First-principles data

Compound  Space group  Case  Method  Remark  Result  experiment
Mn2Sb  P4/nmm  -  HSE06  not the ground state  density of states within about 0.2 eV of the Fermi level 0.242 states/eV per atom; spin polarisation near the Fermi level -16.19 %; largest spin moment on one atom 4.510 μB  ordered moment = 3.87 μB (Cu2Sb type, for Mn, site M(II))
cristobalite-like BO₄P  -  under 8 GPa pressure  LDA  -  volume 9.1 Å³ per atom  BO4P (I-4) at ambient pressure: volume = 10.38 Å³/atom (diffraction)
Cl₃H₄NSn  R3  -  MACE-MPA-0+D3(BJ) (machine-learned potential)  without LO-TO splitting  highest zone-center phonon frequency 3263 cm⁻¹  -
MgPt₂Si₂Sr  P3̄m1  -  HSE06  -  density of states within about 0.2 eV of the Fermi level 0.302 states/eV per atom; shear modulus (Hill average) 45.30 GPa; Young's modulus (Hill average) 117.8 GPa; elastic constant C11 200.9 GPa; elastic constant C12 90.82 GPa; elastic constant C13 53.07 GPa  -